DFT results

In experiments on VSi2 (P6422), the volume is 12.82 Å³/atom (diffraction). DFT-LDA predicts that vanadium disilicide (I4/mmm) has a volume of 12.3 Å³/atom.
In the lab, unstrained Ni2In (P63/mmc) shows a volume of 13.56 Å³/atom (diffraction). GGA-PBEsol predicts that Ni2In (Cmcm) (+3% axial strain in the [100] direction) has a volume of 13.4 Å³/atom.
r2SCAN meta-GGA predicts that MnFe8Co3Pd4 (P4mm) has a volume of 12.8 Å³/atom.
PET-OMat-S+D3(BJ) (machine-learned potential) predicts that Cd4SeTeS2 (Amm2) (under biaxial strain of -0.8% in the (100) plane) has a volume of 28.1 Å³/atom.
HSE06 hybrid DFT predicts that HfMn2Cu3 (P4/mmm) (remark: doubtful) has a volume of 15.4 Å³/atom.
LAK predicts that LaAgGa2Al (I-4m2) has a volume of 21.5 Å³/atom.
B1WC gives CsCl-type barium monoxide a volume of 17.4 Å³/atom.
GGA-PBEsol predicts that InAu2Sb (P4/mmm) has a volume of 22.4 Å³/atom.
HSE06 hybrid DFT predicts that Hf5ZrC2P2 (Amm2) (-1.5% biaxial strain in the (100) plane) has a volume of 15.6 Å³/atom.
SevenNet-l3i5+D3(BJ) (machine-learned potential) predicts that Na2H4InO4F (P4/nmm) has a volume of 12.4 Å³/atom.
r2SCAN meta-GGA gives In4BAs3Sb2 (Cm) a volume of 27.4 Å³/atom.
rigid-ion Morse (force field) gives LiNbO3-type zinc tin trioxide (R3c) a volume of 11.0 Å³/atom.
GGA-PBEsol predicts that Sc6Zn6SnGe2 (C2/m) has a volume of 17.6 Å³/atom.
AM05 gives LiSr2AgP2 (P-6m2) a volume of 22.2 Å³/atom.
rigid-ion Morse (force field) predicts that ZnGeO3 (R32) has a volume of 9.6 Å³/atom.
r2SCAN meta-GGA predicts that La2NiAl4Ge2 (I4/mmm) (+1.2% biaxial strain in the (100) plane) has a volume of 20.5 Å³/atom.